Calculated properties

1. Mg2O3Zn (010) surface (space group Ama2, no. 40), 7.9 Å thick film: DFT-HSE06 calculated smallest direct gap 3.927 eV
2. CdGe2O5 (space group P-1, no. 2): DFT-HSE06 calculated widest gap near the Fermi level 3.609 eV, calculated gap between filled and empty levels 3.609 eV
3. Co2Pt3Ni (space group P4/mmm): PBEsol+DMFT largest lasting moment of a d shell in the paramagnet 1.456 μB, largest instantaneous moment of a d shell 1.877 μB
4. YRh6Si4 (space group P-6m2), Fe substituting for Rh (4-fold site), 1 in 18: DFT-HSE06 density of states within about 0.4 eV of the Fermi level 0.278 states/eV per atom
5. VIr2Zn (space group P4/mmm), (110) surface, 3.9 Å film: DFT-HSE06 work function 4.94 eV
6. GaAl2BP4 (space group P3m1), (11-20) surface, 7.4 Å film: HSE03 calculated smallest direct gap 1.989 eV
7. NiO6V2 (space group Amm2, no. 38): DFT-r2SCAN volume 14.2 Å³ per atom; vs measured: NiO6V2 (P-1): volume 10.88 Å³/atom (diffraction)
8. stannite-type Cu2HgSnTe4, chromium-on-mercury substitution, substituted fraction x = 1/4: DFT-r2SCAN substitution energy 0.19 eV
9. Ba2Ga3Sn5 (space group C222, no. 21), antimony-on-tin substitution (site 1 of 4), substituted fraction x = 1/15: PET-MAD-S 1.6 (machine-learned potential) substitution energy -0.18 eV
10. PbCl2-type Cl2Sn: DFT-PBEsol calculated widest gap near the Fermi level 2.948 eV, calculated gap between filled and empty levels 2.948 eV; vs measured: band gap 3.9 eV
11. PdV (110) surface (space group P4/mmm, no. 123), 5.6 Å thick film: DFT-PBEsol surface energy 2.51 J/m²
12. Zr6FeSi2 (space group P31m), Pb substituting for Si, 1 in 6: DFT-r2SCAN lattice constant a 7.624 Å, lattice constant c 3.513 Å, mean distance from the doped site to its 9 nearest neighbours 3.019 Å, change in volume per atom 2.472 %
13. Lu2O7Zr2 (110) surface (space group C2/m, no. 12), 5.4 Å thick film: r2SCAN+rVV10 ionization energy 6.75 eV
14. BiF6Rb (space group R-3, no. 148), neutral vacancy on the fluorine sublattice, 24-atom cell, μ_i = μ_i(pure element): r2SCAN+D3(BJ) formation energy 2.67 eV
15. Ga4SSe3 (space group P-6m2, no. 187), cadmium-on-gallium substitution (site 2 of 4), 12.5% Cd substitution: HSE06+D3(BJ) calculated widest gap near the Fermi level 1.282 eV, calculated gap between filled and empty levels 0.000 eV
16. CaCuBi, (110) film, about 9 Å thick: DFT-PBEsol density of states within about 0.2 eV of the Fermi level 0.135 states/eV per atom